| Crystal | Symmetry | Case | Method | Remark | Result | experimental value |
|---|---|---|---|---|---|---|
| ordered Mg0.6Zn0.4O | R-3m | - | GGA-PBEsol | - | θD from the mean sound velocity 675.2 K | - |
| VYO4 | I41/a | with the lattice vectors of ScVO4 | r²SCAN | - | average distance from each atom to its closest neighbor 1.793 Å; average distance from the Y site to its 8 nearest neighbors 2.257 Å | - |
| SnSc4S7 | P-3m1 | - | vdW-DF2 | - | effective mass of electrons 2.53 m0 | - |
| La2SrTe2F4 | I4/mmm | - | SevenNet-0+D3(BJ) (machine-learned potential) | - | elastic stiffness constant C44 25.98 GPa; Voigt-Reuss-Hill Poisson ratio ν_VRH 0.304; aggregate compressional wave velocity VP 3.989 km s⁻¹; aggregate shear-wave velocity VS 2.118 km s⁻¹; θD from the mean sound velocity 255.5 K | - |
| WMoTi6Ge4 | C2/m | - | GGA-PBEsol | - | cell volume per atom 15 Å³/atom | - |
| Ti5ZrO6 | P-62m | - | DFT-LDA | doubtful: it includes the strain energy of another functional's geometry | enthalpy of formation -3.1 eV per atom | - |
| MgSr2Sb2 | Cmc21 | - | GGA-PBEsol | - | lowest zone-centre optic mode frequency (negative when imaginary) 58.72 cm^-1 | - |
| Sc2ZrGaO | P4/mmm | - | MACE-MPA-0 (machine-learned potential) | - | cell volume per atom 17 Å³/atom | - |
| ordered In0.5Al0.5Te | I4/mcm | - | r²SCAN | without LO-TO splitting | ω_max(Γ) 342 cm^-1 | - |
| Sn3Co2Mn | Cmmm | +2% (100) biaxial strain, out-of-plane dimension fixed | r²SCAN | - | D(E) averaged from about 0.2 eV below to about 0.2 eV above EF 0.554 states/eV per atom; spin polarisation of the electronic states near the Fermi level -8.57 %; largest single-site spin moment (m_max) 3.638 μB | - |
| AlGa2InP4 | P3m1 | - | DFT-LDA | doubtful: it includes the strain energy of another functional's geometry | enthalpy of formation -0.4 eV per atom | - |
| ZrNiGe | P4/nmm | - | PET-OMat-S (machine-learned potential) | - | cell volume per atom 16 Å³/atom | - |
| TlLi3 | Fm-3m | -0.5% (111) biaxial strain | r²SCAN | - | lattice parameter a 6.623 Å; volumetric mass density 5.150 g/cm3; average distance from each atom to its closest neighbor 2.863 Å; min. Li–1NN distance 2.863 Å; maximum distance from Li to its first-shell neighbors 2.883 Å; strain perpendicular to the (111) plane 0.175 % | unstrained TlLi3 (Fe3Al type (D0_3), Fm-3m): a = 6.671 Å |
| SnPbGe3Si3 | Pm | +1.6% biaxial strain in the (001) plane, other dimensions held | GGA-PBEsol | - | E_strain 5.536 meV atom⁻¹; mean in-plane stress (negative in compression) 2.109 GPa | - |
| Sn3TiS6Te2 | P3m1 | - | rVV10 | - | lowest zone-centre optic mode frequency (negative when imaginary) 16.54 cm^-1 | - |
| Hf2NS | P63/mmc | - | WC | - | D(E) averaged from about 0.2 eV below to about 0.2 eV above EF 0.401 states/eV per atom | - |
| α-Bi2Te3 | - | - | rVV10 | - | theoretical VBM–CBM gap 0.2 eV | band gap = 0.14 eV (rhombohedral, ceramic, 300 K, FTIR optical absorption) |
| Pt5TiP | P4/mmm | under +2.25% shear between [110] and [001] | HSE | - | theoretical VBM–CBM gap 0.0 eV | - |
| Ba2GaO3Cl | P4/nmm | - | GGA-PBEsol | - | θD from the mean sound velocity 322.1 K | - |
| CdSrCs2Cl6 | Fm-3m | - | PET-MAD-S 1.6+D3(BJ) (machine-learned potential) | - | enthalpy of formation -2.3 eV per atom | - |
| Zn2BeGe3As6 | C2 | - | r²SCAN | - | cell volume per atom 22 Å³/atom | - |
| ZrHgCu2Se2Te2 | Fmm2 | -1% (100) biaxial strain | r²SCAN | without LO-TO splitting | ω_max(Γ) 261 cm^-1 | - |
| Zn2AuY2Tb | P-3m1 | - | GGA-PBEsol | - | D(E) averaged from about 0.4 eV below to about 0.4 eV above EF 1.680 states/eV per atom; spin polarisation of the electronic states near the Fermi level -51.11 %; largest single-site spin moment (m_max) 5.728 μB | - |
| ScYTa2O8 | P2 | - | r²SCAN+rVV10 | - | hole effective mass (harmonic mean over directions) 2.260 m0 | - |